orthorhombic cadmium diphosphide (-1% uniaxial strain along [010]) was studied in PBEsol+D3(BJ), where its volume equals 22.1 A^3/atom. In the lab, unstrained CdP2 (Pna21) shows a volume of 23.07 Å³/atom (diffraction).

Within SCAN+rVV10, YSI in Pmmn, #59 is found to have a volume of 34.2 A^3/atom.

ZrPtIn intermetallic in F-43m, #216 was studied in HSE06 (remark: doubtful: it includes the strain energy of another functional's geometry), where its ΔE<sub>f</sub> equals -0.87 eV per atom.

FeRh<sub>2</sub>In intermetallic in P4/mmm, #123 was studied in r²SCAN (remark: without LO-TO splitting), where its highest phonon wavenumber at q = 0 (without LO–TO splitting) equals 248 cm^-1.